With r2SCAN+SOC, we obtain for LuGe2 [Cmmm] an electronic density of states near the Fermi level (within about 0.2 eV) of 0.341 states/eV per atom. Calculations on CdCaF4 [P4/mmm] (-1.6% biaxial strain in the (100) plane) with revPBE yield a me* of 0.53 m_0. Calculations on H2S [P42nm] with r2SCAN+D3(BJ) yield an atomic volume of 14 Å^3/atom. In the lab, H2S (P42) shows a volume of 15.50 Å³/atom (diffraction). With GFN1-xTB (tight binding), we obtain for Ga3P2As [P3m1] (+3.6% shear strain between [1-100] and [0001]) an E_strained − E_unstrained of 2.933 meV/atom and a τ_shear of 1.161 GPa. Calculations on ScInN2 [P4/mmm] (at 3 GPa) with HSEsol yield a calculated Eg^dir of 1.853 eV. Calculations on Nb3MoN4 [Pm-3m] with MACE-MPA-0 (machine-learned potential) yield an elastic constant C11 of 581.0 GPa, an elastic constant C12 of 200.0 GPa and an elastic constant C44 of -5.72 GPa. With DFT-LDA, we obtain for Bi2Pd [I4/mmm] (-2.4% biaxial strain in the (001) plane) a lowest optical-branch frequency at the BZ center (negative for an imaginary mode) of 47.03 cm⁻¹. Calculations on TaBe12 [I4/mmm] (+4.5% biaxial strain in the (100) plane, other dimensions held) with CHGNet 0.3.0 (machine-learned potential) yield an E_strained − E_unstrained of 23.15 meV/atom and an average in-plane stress (σxx + σyy)/2 (tensile > 0) of 8.726 GPa. With DFT (PBE), we obtain for In2AsSb [P-4m2] a bulk modulus of 42 GPa. Calculations on PtIrSi2 [Pmn21] (-0.75% uniaxial strain along [010]) with DFT (PBEsol) yield a cell parameter a of 3.550 Å, a length of lattice vector b of 5.383 Å, a unit-cell parameter c of 6.034 Å, a density ρ of 12.77 g/cm³, a mean nearest-neighbour distance of 2.402 Å and a shortest Pt–neighbor distance in the first coordination shell of 2.399 Å. Calculations on Sn2ZnCdO6 [R3] (R3 order with 100% unlike pairs) with MACE-MPA-0+D3(BJ) (machine-learned potential) yield an atomic volume of 12 Å^3/atom. With DFT (PBE), we obtain for Ni6Sr3P2As4 [Immm] a cell parameter a of 4.061 Å, a length of lattice vector b of 10.53 Å and a unit-cell parameter c of 12.29 Å.